Simulation summary

With DFT-LDA, we obtain for the (10-10) surface plane of Ti$_{3}$ZnN (titanium zinc nitride) (P6$_{3}$/mmc) (thickness t = 19.6 Å) a workfunction of 4.35 eV.
With DFT (r2SCAN), we obtain for an antimony substitutional on cadmium (Sb$_\text{Cd}$) (site 1 of 2) in ordered Mg$_{0.25}$Cd$_{0.75}$Se$_{0.5}$Te$_{0.5}$ (Cmm2) (1 in every 12 substituted) a computed largest spacing between adjacent energy levels near the Fermi level of 0.916 eV and a computed E$_{LUMO}$ − E$_{HOMO}$ of 0.404 eV.
With WC, we obtain for a neutral nitrogen interstitial (N$_\text{i}$) in ordered In$_{0.4}$Ga$_{0.6}$N (Cm) (30-atom supercell, referenced to the pure elements) (remark: doubtful: it includes the strain energy of another functional's geometry) an energy of formation of 3.30 eV.
With DFT (r2SCAN), we obtain for As substituting for P (next to 3 Hf, 1 Sc and 2 Y) in YScHf2P4 (P2/m) (1 in 16) a DOS near E$_{F}$ (about ±0.4 eV) of 0.324 states/eV per atom.
With DFT (r2SCAN), we obtain for a LaTlSSe(11-20) slab (R3m) (thickness t = 4.3 Å) a surface energy γ of 0.48 J/m2.
With r²SCAN+rVV10, we obtain for Sn2Pt2SSe7 (Cm) a formation energy from the elements of -0.47 eV per atom.
Calculations on a neutral Ga vacancy (site 2 of 4) in Ga4N3As (Pm) (32-atom cell) with DFT (PBEsol) yield a DOS near E$_{F}$ (about ±0.4 eV) of 0.205 states/eV per atom.
With OFR2, we obtain for the (100) surface plane of MoRuGe$_{4}$ (molybdenum ruthenium germanide) (P2$_{1}$/m) (thickness t = 6.3 Å) a DOS near E$_{F}$ (about ±0.2 eV) of 0.672 states/eV per atom.
With N12, we obtain for BaSr$_{2}$Mn$_{2}$Si$_{4}$O$_{14}$ (C2) a maximum spin magnetic moment on a single atom of 3.562 μB.
Calculations on the (11-20) surface plane of PdCo$_{2}$NiGe$_{2}$ (palladium cobalt nickel germanide) (P3m1) (thickness t = 4.0 Å) with HISS yield a computed band gap of 0.00 eV.
Measurements on bulk Cd2P3I (Cc) find a band gap of 1.83 eV. Calculations on a Cd$_{2}$P$_{3}$I(010) slab (C2/c) (thickness t = 9.3 Å) with HSEsol yield a computed lowest direct bandgap of 0.789 eV.
Calculations on an intermetallic Nb$_{2}$W$_{2}$Mo(010) slab (Fmm2) (thickness t = 9.0 Å) with HISS (remark: doubtful: it includes the strain energy of another functional's geometry) yield a surface energy γ of 3.24 J/m2.
With DFT (r2SCAN), we obtain for a nickel substitutional on lithium (Ni$_\text{Li}$) (site 2 of 2) in wurtz-kesterite Li$_{2}$CoSnS$_{4}$ (1 in every 8 substituted) a substitution energy E$_{sub}$ of 2.32 eV.
Calculations on a 2D sheet of ordered MoS$_{1.25}$Se$_{0.5}$Te$_{0.25}$ with HSEsol (remark: doubtful: the step to a band edge, which was taken from another method's bands, may not hold here) yield an ionization potential (IP) of 5.82 eV.
Calculations on an intermetallic MgScNiCu(110) slab (F-43m) (thickness t = 4.4 Å) with DFT-LDA yield a workfunction of 2.97 eV.
With DFT (r2SCAN), we obtain for a (001)-oriented film of intermetallic RuIr$_{3}$Co (film thickness ~10 Å, plane indexed on the ordered lattice, Rh replacing the outermost Ir atoms) (remark: doubtful) a computed band gap of 0.00 eV.
Calculations on a neutral zinc-site vacancy (V$_\text{Zn}$) in Mn$_{2}$ZnC (manganese zinc carbide) (P6$_{3}$/mmc) (supercell of 32 atoms) with DFT (r2SCAN) yield a DOS near E$_{F}$ (about ±0.4 eV) of 0.441 states/eV per atom, a spin polarization ratio near the Fermi energy of -43.16 %, a net magnetic moment of the simulation cell (spin only) of 40.44 μB and a maximum spin magnetic moment on a single atom of 2.731 μB.
Calculations on a neutral phosphorus-site vacancy (V$_\text{P}$) in Ga$_{3}$BN$_{3}$P (P3m1) (32-atom supercell, referenced to the pure elements) with DFT (r2SCAN) yield an energy of formation of 3.73 eV.
Calculations on a sheet of ZrTeS4 with DFT-LDA yield a CBM depth below vacuum of 5.13 eV.
With DFT-LDA, we obtain for intermetallic LaScGa$_{2}$ (Fm-3m) a DOS near E$_{F}$ (about ±0.2 eV) of 0.539 states/eV per atom and an avg. Fermi velocity v$_{F}$ of 4.160 10⁵ m/s.
With DFT (PBEsol), we obtain for a neutral rhenium antisite on the aluminum site (Re$_\text{Al}$) (site 5 of 6) in intermetallic Re$_{4}$Al$_{11}$ (P-1) (supercell of 30 atoms) a DOS near E$_{F}$ (about ±0.4 eV) of 0.297 states/eV per atom.
With DFT (PBEsol), we obtain for a neutral manganese-site vacancy (V$_\text{Mn}$) in intermetallic MoMnCo$_{2}$ (P4/mmm) (supercell of 32 atoms) a DOS near E$_{F}$ (about ±0.4 eV) of 0.985 states/eV per atom, a spin polarization ratio near the Fermi energy of -2.45 %, a net magnetic moment of the simulation cell (spin only) of 6.616 μB and a maximum spin magnetic moment on a single atom of 1.411 μB.
Calculations on a neutral Se vacancy (site 2 of 6) in Hf2Se3Te (Cm) (36-atom cell) with HSE06+D3(BJ) yield a computed largest spacing between adjacent energy levels near the Fermi level of 0.686 eV and a computed E$_{LUMO}$ − E$_{HOMO}$ of 0.000 eV.
Calculations on Cu substituting for Pt in A15 Nb3Pt (Pm-3n) (1 in 8) with PET-OMat-S (machine-learned potential) yield a substitution energy E$_{sub}$ of 2.18 eV.